Simulation summary

When Mo2Al3B10 in P6/mmm (pair: Al Mo) is calculated with a learned potential, the minimum ΔE_swap for one atom pair (MLIP energies and geometries, no DFT relaxation) is -0.82 eV and the MLIP energy of the most stable alternative ordering relative to the crystal (smallest cells, or any cell if clearly below the crystal, relaxed with the MLIP but not DFT) is -51 meV per atom. We ran r2SCAN+rVV10 on Tl2Hg3Se4 in C2/c and found that its V/N is 27.7 Å3/atom. As measured, it has a volume of 27.26 Å³/atom (293 K, diffraction). When ZrSn2SeS5 in P3m1 is calculated with r2SCAN+rVV10, the E_f is -0.91 eV per atom. We ran r2SCAN+rVV10 on YHCl in P4/nmm and found that its E_f is -1.48 eV per atom. We ran r²SCAN on ThCr2Si2-type YIr2Si2 and found that its computed band gap is 0.00 eV. Experimentally, YIr2Si2 (P4/nmm) has a band gap of 0 eV (a metal, no gap). We ran r2SCAN+rVV10 on Tl4BaI6 in P4/mnc and found that its computed band gap is 2.18 eV. We ran r²SCAN on LiC2O2 in I4/m and found that its V/N is 13.9 Å3/atom. When AsTe2O6F in Pmn21 is calculated with r2SCAN+D4 (remark: without LO-TO splitting), the highest Γ-point phonon frequency is 900 cm^-1. We ran time-dependent LDA on LiAlS2 in I-42d and found that its main EELS peak energy (TDDFT) is 17.7 eV. When Li7B2 in Pmmn is calculated with r²SCAN, the E_f is -0.09 eV per atom. We ran GGA-PBEsol on Sr2InGe2 in P4/mbm and found that its E_f is -0.55 eV per atom. When PtBi2 in Fm-3m is calculated with GGA-PBEsol, the E_f is -0.24 eV per atom. We ran r2SCAN+rVV10 on NbC2O4 in P-1 and found that its V/N is 14.3 Å3/atom. We ran r²SCAN on P2O5 in Fdd2 and found that its highest piezoelectric coupling k² for thickness-longitudinal vibration is 9.5 %, its largest d33 over all crystal orientations is 17.2 pC/N, its piezoelectric coefficient e33 along the direction of its maximum is 0.40 C/m2, its maximum effective transverse piezoelectric coefficient e31,f is 0.36 C/m2, its maximum longitudinal piezoelectric voltage coefficient is 380.6 mV m/N and its hydrostatic piezoelectric coefficient dh is 9.7 pC/N. When PdTeS in Pca21 is calculated with r²SCAN, the E_f is -0.31 eV per atom. We ran r²SCAN on Li2MgPt2Al3 in P-4m2 and found that its width of the transparency window above the lowest plasmon is 0.00 eV, its width of the hyperbolic energy window is 0.00 eV, its chroma C* is 70, its lightness in CIE L*a*b* colour space is 88, its a* value is -8 and its b* is 69. We ran r2SCAN+rVV10 on NbNBr2 in Imm2 and found that its density ρ is 4.60 g/cm3 and its cohesive energy Ec is 4.40 eV per atom. We ran PBEsol, at 300 K with vibrations on Mo2Zn9Al3 in P-3m1 and found that its mean atomic volume at room temperature from the PBEsol functional with lattice vibrations is 15.83 Å3/atom. When BaBiI in P4/nmm is calculated with r2SCAN+rVV10, the density ρ is 6.76 g/cm3, the energy above the convex hull of competing phases is 12 meV per atom, the cohesive energy Ec is 3.54 eV per atom and the total DOS at the Fermi energy is 0.14 per eV per atom. When CsZn4Sb3 in P-43m is calculated with r²SCAN, the E_f is -0.12 eV per atom. We ran r²SCAN on ThRu2SiC in Cmcm and found that its solar absorptance αs (flat surface) is 47 %, its plasmonic quality factor −ε1/ε2 at 800 nm is 0.00, its 800 nm reflectivity is 51 %, its light transmittance τv of a layer of thickness 10 nm under daylight illumination is 23 % and its polarised reflectance contrast ΔR at 800 nm is 14 points. We ran GGA-PBEsol on Ni3HgBiS2 in R-3m and found that its density ρ is 9.36 g/cm3 and its total DOS at the Fermi energy is 0.47 per eV per atom. We ran HSE on RbB2F7 in C2 and found that its computed band gap is 10.36 eV. When LaThN2Br in P2/m is calculated with r2SCAN+rVV10, the E_f is -2.08 eV per atom.